Simulation summary

Compound; Symmetry; Case; Functional; Remark; Result; measured
hawleyite (CdS); -; -1% uniaxial strain along [001]; HSE06@PBE; -; calculated lowest direct bandgap 2.001 eV; unstrained CdS (sphalerite, F-43m): band gap 2.4 eV
ZrO2; Pca21; -; HSEsol; -; calculated lowest direct bandgap 5.606 eV; ZrO2 (monoclinic, P21/c): smallest direct gap 5.3 eV (electron energy loss spectroscopy)
Hf2Sn2Se3S5; Cm; +1.5% shear strain between [010] and [100]; DFT-HSE06; doubtful: the step to a band edge, which was taken from another method's bands, may not hold here; calculated band gap E_g 0.00 eV; -
TiHf2NbO8; Cmm2; -; DFT-PBEsol; -; largest single-site spin moment (m_max) 0.446 μB; -
Br₂I₂InLi; No. 10; +2% biaxial strain in the (100) plane; PBE+D3(BJ); -; volume per atom 31.7 Å³/atom; -
ordered MoTe₁.₅S₀.₅; -; nanosheet; DFT-r2SCAN; doubtful; CBM depth below vacuum 3.74 eV; -
LaLi; Pm-3m; on the lattice of LaMg; DFT-PBEsol; -; "average nearest-neighbor distance 3.382 angstrom; average distance from the Li site to its 8 nearest neighbors 3.382 angstrom"; -
InP; No. 166; -; DFT-PBE; -; volume per atom 26.6 Å³/atom; InP (F-43m): volume 25.27 Å³/atom (diffraction)
Al3NPSb; Cm; -; DFT-r2SCAN; -; "lattice constant a 12.57 angstrom; unit-cell parameter b 3.700 angstrom; unit cell dimension c 5.268 angstrom; ρ_calc 3.694 g/cm³; average nearest-neighbor distance 2.119 angstrom; lattice angle β of the conventional cell 114.7 °"; -
As₂LuPZn₃; No. 187; -; PET-MAD-S 1.6 (machine-learned potential); without LO-TO splitting; ω_max(Γ) 364 cm-1; -
AsTa; No. 187; -; DFT-PBE; -; volume per atom 17.6 Å³/atom; -
Al₄CN₃Ti₈; No. 164; +2% biaxial strain in the (0001) plane; DFT-r2SCAN; -; volume per atom 13.7 Å³/atom; -
Mo2SSe3; -; sheet; HSE06@PBE; doubtful; VBM depth below vacuum 5.72 eV; -
NTi; -; +0.75% biaxial strain in the (001) plane; DFT-PBE; without LO-TO splitting; ω_max(Γ) 516 cm-1; -
ordered W₀.₅Mo₀.₅Te₂; No. 59; -1.5% uniaxial strain along [001]; rVV10; -; softest optical mode frequency at q = 0 (negative if unstable) 21.73 cm-1; -
PtS₂; No. 164; -1% uniaxial strain along [11-20]; PBE+D3(BJ); -; "strain-induced change in total energy 0.920 meV/atom; uniaxial stress σ (positive in tension) -1.718 GPa"; -
SSeSn; -; nanosheet; DFT-PBEsol; doubtful; VBM depth below vacuum 5.88 eV; -
LuTl₃; No. 221; -; MACE-MPA-0 (machine-learned potential); -; "modulus of rigidity (Hill average) 16.80 GPa; Hill Young's modulus E_H 45.42 GPa; C11 65.51 GPa; C12 44.07 GPa; C44 22.70 GPa; ν_VRH 0.352"; -
ordered Ga₀.₇₅Al₀.₂₅P₀.₅As₀.₅; No. 6; -0.8% biaxial strain in the (001) plane; DFT-PBE; -; volume per atom 22.0 Å³/atom; -
AgPt; No. 187; +0.75% uniaxial strain along [0001]; WC; -; volume per atom 15.8 Å³/atom; -
Cu₃Ni; No. 221; on the lattice of PtCu3; DFT (LDA); -; calculated band gap E_g 0.00 eV; unstrained Cu0.75Ni0.25 (alloy, Fm-3m): band gap 0 eV (metallic, no gap)
Sc2HfSiO7; Cm; -; DFT-PBEsol; -; "ρ_calc 4.771 g/cm³; average nearest-neighbor distance 1.822 angstrom; lattice constant a 6.520 angstrom; unit-cell parameter b 8.645 angstrom; unit cell dimension c 5.149 angstrom; lattice angle β of the conventional cell 101.6 °"; -
Sr2ZrHfO6; Pmm2; -; DFT-PBEsol; -; formation energy from the elements -3.40 eV per atom; -
SnSe2; -; sheet; DFT (LDA); -; calculated lowest direct bandgap 0.975 eV; -